Computed values

We ran SevenNet-l3i5 (machine-learned potential) on AlInSb2 (R3m) (remark: without LO-TO splitting) and found that its highest-frequency Γ mode without LO–TO splitting is 262 cm⁻¹.

We ran MS-B86bl on Al3Rh (Cmcm) (remark: doubtful: it includes the strain energy of another functional's geometry) and found that its total-energy difference E − E_P63/mmc is -16.15 meV per atom.

We ran HSEsol+SOC on IrLaSb (P63/mmc) (keeping the LaNiSb lattice) and found that its computed energy gap is 0.0 eV.

When CuIrLa2C (P4/mmm) is calculated with SevenNet-0 (machine-learned potential), the K_0 is 87 GPa.

When ZnNiPtHf (F-43m) (+2% equibiaxial strain in (111)) is calculated with PET-OMat-S (machine-learned potential), the strain energy E_s is 8.018 meV per atom and the mean in-plane normal stress in the tension-positive convention is 4.379 GPa.

When coloradoite (mercury(II) telluride) is calculated with r2SCAN, the atomic volume is 36 A^3/atom. Experimentally, it has a volume of 33.70 Å³/atom (diffraction).

When NiFeLaSi2 (I-4m2) is calculated with PBEsol, the K_0 is 129 GPa.

We ran HSE06 on delafossite copper aluminum dioxide (R-3m) (+2% equibiaxial strain in (10-10)) and found that its computed energy gap is 3.2 eV.

We ran r2SCAN on FeLaBa2O6 (Fm-3m) (remark: not the ground state) and found that its lowest optical phonon frequency at Γ (imaginary shown as negative) is 51.48 cm⁻¹.

We ran PET-OMAD-S (machine-learned potential) on Au3Ba2Si (Pmm2) and found that its K_0 is 53 GPa.

When AgCu2Sn2 (P-6m2) is calculated with HSE12s, the density of states N(E) averaged over approximately E_F ± 0.2 eV is 0.290 states/eV per atom.

When Rh3As2 (P-4m2) is calculated with PBEsol, the atomic volume is 15 A^3/atom.

When InZnHfSc (P4mm) is calculated with r2SCAN+rVV10, the enthalpy of formation is -0.3 eV atom⁻¹.

We ran HSE06 on Al4AgZnAu4Sr2 (C2/m) and found that its density of states N(E) averaged over approximately E_F ± 0.4 eV is 0.273 states/eV per atom.

When sodium metagallate (NaGaO2) (R-3m) (keeping the CuGaO2 lattice) is calculated with HSE06, the computed smallest direct gap is 3.692 eV.

We ran r2SCAN on LuAc3O6 (Cm) and found that its atomic volume is 17 A^3/atom.